DFT results

With HSE06, we obtain for Ag$_2$MgSrSi$_2$ (P$\bar{3}$m1) a volume of 20.9 A^3/atom. With B1WC, we obtain for Li5NBr2 (Immm) (+3.38% shear strain between [010] and [100]) a theoretical direct gap E$_g$,dir of 3.471 eV, an E$_{strained}$ − E$_{unstrained}$ of 1.532 meV/atom and a shearing stress of 0.867 GPa. Calculations on ordered PbZn$_2$S$_{2.5}$Se$_{0.5}$ (R3m) with TASK yield an electron effective mass m* of 0.94 m_0. With PET-OMAD-S (machine-learned potential), we obtain for ordered In$_{0.25}$Ga$_{0.75}$P$_{0.5}$As$_{0.5}$ (P3m1) (under an applied pressure of 4 GPa) (remark: without LO-TO splitting) a highest Γ-point phonon frequency of 380 cm-1. With rVV10, we obtain for SnMgO$_2$ (I4mm) (under biaxial strain of +1% in the (100) plane) an E$_{strained}$ − E$_{unstrained}$ of 0.513 meV/atom and a mean in-plane stress (negative in compression) of 0.465 GPa. Calculations on NiBa$_2$ (R$\bar{3}$m) with PBEsol yield an electronic DOS in a window of about ±0.4 eV centered on the Fermi energy of 0.630 states/eV per atom and a largest normal-mode wavenumber at the simulation cell's Brillouin-zone center of 117.8 cm-1. Calculations on Au$_2$AgPt$_3$Ca$_3$Sr$_3$ (C2) with r2SCAN yield a ΔH$_f$ of -0.79 eV/atom. Calculations on PdRb$_2$H$_4$ (P4$_2$/mnm) with PBEsol yield a largest normal-mode wavenumber at the simulation cell's Brillouin-zone center of 1872 cm-1. With HSE06, we obtain for hexagonal tungsten carbide (uniaxial [0001] strain of +1.6%) a volume of 10.4 A^3/atom. As measured, unstrained WC (P-6m2) has a volume of 10.32 Å³/atom (diffraction). With LDA, we obtain for NbCrBa$_2$S$_5$O (I4mm) (remark: not the ground state; doubtful: it includes the strain energy of another functional's geometry) a ΔH$_f$ of -1.78 eV/atom. With G0W0+BSE, we obtain for CaSc$_2$O$_4$ (calcium scandate) (Cmcm) a binding energy E$_{bind}$ of the lowest momentum-direct exciton of 0.582 eV and a refractive index n at 589 nm with electron-hole interaction of 2.017. Calculations on ordered Mg$_{0.25}$Zn$_{0.75}$GeAs$_2$ (P1) with HSE06 yield a theoretical direct gap E$_g$,dir of 1.075 eV.